formula & space group & case & measured & method & remark & atomic volume [Å³ per atom] \\
\hline
Ag12Al5Zn & P-62m & - & - & r2SCAN & - & 16.4 \\
CsCl-type NiTi & - & 16 GPa & NiTi (P21/m) at ambient pressure: volume = 13.70 Å³/atom (diffraction) & PET-MAD-S 1.6 (machine-learned potential) & - & 12.2 \\
Hf4AlC2Se & P-6m2 & -0.75% biaxial strain in the (0001) plane & - & r2SCAN & - & 16.0 \\
CoNiAl6 & R3m & - & - & EAM (force field) & - & 15.3 \\
sodium hexafluoroiridate(IV) & P-31m & 15 GPa & - & r2SCAN+rVV10 & doubtful: the run may have ended in a false, metastable or unconverged electronic or spin state & 10.7 \\
MoCr3Al2C2 & P3m1 & - & - & PBEsol & - & 11.4 \\
NiIn2O4 & Imma & - & - & MACE-MPA-0 (machine-learned potential) & - & 13.0 \\
InTlF6 & R-3 & - & - & HSE06 & - & 16.7 \\